Simulation summary

Formula; Symmetry; Case; Method; Remark; Result; experimental value
orthorhombic ordered Sn₀.₅Ge₀.₅O₂(100) surface; Cmmm; 6.5 Å film; PBE; -; ionization potential (IP) 8.1 eV; -
1T-HfSe2; P-3m1; sheet, 3 layers; HSE06@PBE; -; calculated direct band gap 2.339 eV; bulk HfSe2 (1T, P-3m1): smallest direct gap = 2.02 eV (reflectivity)
triclinic TiVP₄O₁₄; P1; -; WC; doubtful: it includes the strain energy of another functional's geometry; excess enthalpy over a mechanical mixture of P21 VP₂O₇ and P21 TiP₂O₇ 1.130 meV/atom; -
AgAl; R-3m; -; PBE; -; density of states N(E) averaged over approximately EF ± 0.2 eV 0.357 states/eV per atom; -
hexagonal rubidium graphite (RbC₈); P6/mmm; -; PET-MAD-S 1.6 (machine-learned potential); -; frequency of the lowest Γ-point optical mode (negative values denote imaginary frequencies) 58.77 cm-1; -
trigonal ordered Hf₀.₅Ti₀.₅Se₂; P3̄m1; -; r²SCAN+D3(BJ); -; "lattice parameter along the a axis 3.653 Å; length of lattice vector c 12.22 Å"; -
trigonal HfMoCN; P3m1; -; r2SCAN; -; density of states N(E) averaged over approximately EF ± 0.4 eV 0.367 states/eV per atom; -
cubic Ta₂NbIr; Fm3̄m; -; PET-OMAD-S (machine-learned potential); -; ΔHf -0.4 eV per atom; -
In3Ga3Se4Te2; Cm; sheet, 2 layers; HSE06@PBE; -; calculated band gap 1.7 eV; -
HfSSe; -; 2D sheet; r2SCAN; doubtful; conduction band minimum below the vacuum level 4.9 eV; -
monoclinic NbMoGe₂Si₂; Pm; -; PBE; -; density of states N(E) averaged over approximately EF ± 0.4 eV 0.341 states/eV per atom; -
monoclinic ordered MoS₁.₅Se₀.₅; C2/m; -; r2SCAN; -; calculated band gap 0.9 eV; MoS1.5Se0.5 (alloy, P63/mmc): optical gap = 1.79 eV (1 layer, photoluminescence)
seifertite (SiO2); Pbcn; -; PBE+D3; doubtful: it includes the strain energy of another functional's geometry; ΔHf -2.6 eV per atom; SiO2 (c II, P3121): formation enthalpy = -910.7 kJ/mol (298.15 K, crystalline form stable below 848 K)
Ge4SSeTe2; Pm; sheet, 2 layers; rev-vdW-DF2; -; electron effective mass 0.14 m_e; -
rhodium (Rh); -; film with its surfaces parallel to the (0001) planes, about 11 Å thick, with Pd for the outermost Rh; MS2; -; WF 5.2 eV; -
SnSiO4; Pmmm; -; r2SCAN; -; calculated band gap 2.6 eV; -